First-principles data

Within rVV10, Sn₃Zr₂S₃Se₇ [Cm, #8] is found to have a volume of 26.1 Å³ per atom.

Within MEAM (force field), Pd₃V [P6₃/mmc, #194] is found to have a volume of 14.5 Å³ per atom. In experiments on Pd3V (I4/mmm), the volume is 14.34 Å³/atom (diffraction).

Fe5Pt3Pd2 [P4/mmm] was studied in MACE-MPA-0 (machine-learned potential), where its volume equals 14.1 Å³ per atom.

Ga₂S₂Te [I4₁md, #109] was studied in PET-MAD-S 1.6 (machine-learned potential), where its volume equals 25.9 Å³ per atom.